Measurements on MgZn3O4 (alloy, P63mc) find a band gap of 3.83 eV (film, optical absorption). We ran HSE06@PBE on N substituting for O (site 1 of 4) in MgZn3O4 in Cm (under -2.4% of biaxial strain in the (11-20) plane, 1 in 16) (remark: doubtful) and found that its calculated largest eigenvalue gap in the neighborhood of the Fermi level is 1.292 eV.
We ran PBEsol on ordered BaSi1.5Ge0.5 in Imm2 and found that its volume is 25.4 A^3/atom.
When the (100) ordered Zr0.5Ti0.5O2 surface in Pmma (7.8 Å thick film) is calculated with RPBE (remark: doubtful: it includes the strain energy of another functional's geometry), the surface energy is 0.47 J/m².
We ran PBEsol on In(Hg) (site 1 of 4) in ordered HgSe0.75Te0.25 in P3m1 (1 in every 16 substituted) and found that its calculated E_gap (HOMO-LUMO) is 0.000 eV.
We ran r2SCAN+D3(BJ) on the (100) Al2As2GaN surface in Imm2 (3.8 Å thick film) and found that its EA is 3.36 eV.
When the (11-20) AlAsInP surface in R3m (6.1 Å thick film) is calculated with PBEsol, the EA is 4.87 eV.
When C(i)[0] in CHf5N5Ta in P3m1 (supercell size: 36 atoms, reference: pure elements) is calculated with PBEsol (remark: doubtful), the formation enthalpy is 3.92 eV.
We ran PBEsol on the (0001) AlN3Sr3 surface in P6_3/m (10.7 Å thick film) and found that its mean NN distance is 2.149 Å, its film thickness (nucleus to nucleus) is 8.148 Å and its shortest interatomic distance is 1.854 Å.
When H(i)[0] in fcc Hf (27 atoms per supercell) is calculated with PBEsol, the density of states within about 0.4 eV of the Fermi energy is 1.354 states/eV per atom.
When Hf0.5Ti0.5O2 (Pbcn) is measured, the density is 7.21 g/cm³. We ran PBEsol on ordered Hf0.5Ti0.5O2 in Pc and found that its a-axis lattice constant is 4.933 Å, its unit-cell parameter b is 4.946 Å, its cell parameter along the c axis is 5.313 Å, its mass density is 7.490 g cm⁻³, its mean NN distance is 1.908 Å and its β (conventional cell) is 96.69 deg.
We ran TPSS on Ca(Na) in LaNaO6Ti2 in I-42m (1 in every 4 substituted) (remark: doubtful: it includes the strain energy of another functional's geometry) and found that its substitution energy E_sub is -2.50 eV.
When the (100) ordered MoAs0.5P0.5 surface in Pmn2_1 (4.9 Å thick film) is calculated with PBEsol, the mean NN distance is 2.418 Å, the film thickness (nucleus to nucleus) is 3.575 Å and the shortest interatomic distance is 2.337 Å.